* orthorhombic Hg$_3$Cd$_3$STe$_5$ in Pmmm, no. 47, at p = 6 GPa: PBE volume per atom 25.1 Å³ per atom
* VCuCl2F in C2/m: revTPSS highest spin moment of any atom 2.508 μ_B
* monoclinic tungsten(IV) sulfide (WS$_2$) in P2$_1$/c, no. 14, uniaxial strain ε = -3% along [001]: PBEsol lattice parameter along the a axis 6.051 Å, b 6.000 Å, c-axis length 5.997 Å, mass per unit volume 8.370 g/cc, average distance from each atom to its closest neighbor 2.346 Å, minimum first-shell coordination distance d$_{min}$ of S 2.316 Å; vs measured: unstrained WS2 (C7, P63/mmc): density = 7.5 g/cm³
* hexagonal TaNbCo$_3$Ga in P$\bar{6}$m2, no. 187: PET-OMat-S (machine-learned potential) bulk modulus B 196 GPa
* monoclinic LiCrS$_2$ in C2/m, no. 12, (001) biaxial strain, ε$_∥$ = +1.6%, ε$_⊥$ = 0: PBEsol highest spin moment of any atom 2.696 μ_B, E$_{strained}$ − E$_{unstrained}$ 3.987 meV per atom, mean biaxial stress (tension positive) 2.783 GPa; vs measured: unstrained LiCrS2 (P-3m1): ordered moment = 2.26 μB (for Cr, powder neutron diffraction)
* trigonal Ga$_4$TeSe$_3$ in P3m1, no. 156, biaxially strained by +1% in the (0001) plane: PET-OMat-S+D3(BJ) (machine-learned potential) E$_{strained}$ − E$_{unstrained}$ 1.600 meV per atom, mean biaxial stress (tension positive) 0.975 GPa
* La4C2N5 in C2/m: PET-OMat-S (machine-learned potential) shear modulus (VRH average) 71.54 GPa, modulus of elasticity (Hill average) 182.3 GPa, polycrystalline Poisson's ratio ν (Hill average) 0.274, polycrystalline P-wave velocity 5.846 km/s, isotropic aggregate V$_S$ 3.259 km/s, θ$_D$^el 442.4 K
* tetragonal ZrVTe$_8$ in P422, no. 89, uniaxial strain ε = +0.5% along [110]: PET-OMat-S (machine-learned potential) E$_{strained}$ − E$_{unstrained}$ 0.137 meV per atom, axial stress under uniaxial loading (tensile positive) 0.279 GPa
* WC-type molybdenum mononitride in P$\bar{6}$m2, no. 187: PBE volume per atom 10.2 Å³ per atom; vs measured: MoN (P63mc): volume = 10.01 Å³/atom (diffraction)
* orthorhombic SrTiPt$_2$Ga$_2$ in Imm2, no. 44, at p = 2 GPa: r2SCAN volume per atom 19.2 Å³ per atom
* Ba4NiZn in F-43m: PBE volume per atom 38.3 Å³ per atom
* face-centered cubic metallic rhodium: PBEsol density of states N(E) averaged over approximately E$_F$ ± 0.2 eV 1.291 states/eV per atom, average v$_F$ 6.163 10⁵ m/s, shear modulus (VRH average) 177.4 GPa, modulus of elasticity (Hill average) 444.1 GPa, elastic stiffness coefficient c$_{11}$ 475.0 GPa, elastic stiffness coefficient c$_{12}$ 209.6 GPa; vs measured: shear modulus = 149.9 GPa, Young's modulus = 386 GPa (293 K, 99% purity), C11 = 413 GPa (fcc, 300 K), C12 = 194 GPa (fcc, 300 K)
* cinnabar mercury(II) telluride, using the CdTe cell parameters: LDA lowest zone-center optical phonon frequency (negative if imaginary) 21.10 cm^-1
* monoclinic Pd$_2$Ag$_7$Cu$_3$Sn$_4$ in Pm, no. 6, uniaxial strain ε = -3.6% along [001]: PBEsol (remark: doubtful) E$_{strained}$ − E$_{unstrained}$ 5.503 meV per atom
* tetragonal Sr$_2$HfTaO$_6$ in P4/mmm, no. 123: MACE-MPA-0 (machine-learned potential) volume per atom 13.8 Å³ per atom
* hexagonal MgCd$_2$S$_3$ in P6$_3$mc, no. 186, biaxially strained by -1% in the (10$\bar{1}$0) plane: PBE c-axis length 19.98 Å, mass per unit volume 3.848 g/cc, average distance from each atom to its closest neighbor 2.507 Å, minimum first-shell coordination distance d$_{min}$ of S 2.457 Å, longest S–X distance (X = first-shell neighbor) 2.562 Å, (10$\bar{1}$0) out-of-plane strain 1.054 %
* hexagonal LaAg$_2$ in P6/mmm, no. 191: AM05 lowest zone-center optical phonon frequency (negative if imaginary) 75.47 cm^-1
* GaAlAsSb in R3m, -1.5% biaxial strain in the (0001) plane: HSE06@PBE calculated minimum direct band gap 1.113 eV
* CsRb2FeF5 in P4/mbm: PBE+U volume per atom 21.7 Å³ per atom
* monoclinic In$_3$GaSb$_4$ in Cm, no. 8, biaxially strained by -0.5% in the (001) plane: PBE volume per atom 34.7 Å³ per atom
* trigonal PbSiCSn in P3m1, no. 156, using the GeSiCSn cell parameters: AM05 density of states N(E) averaged over approximately E$_F$ ± 0.2 eV 0.329 states/eV per atom
* AlB5P6 in Amm2, at 1.5 GPa: GFN1-xTB (tight binding) volume per atom 16.4 Å³ per atom
* WMoCo6 in P-6m2: MACE-MPA-0 (machine-learned potential) bulk modulus B 260 GPa
* A15 V3Ga in Pm-3n: r2SCAN net magnetic moment μ 0.46 μB/atom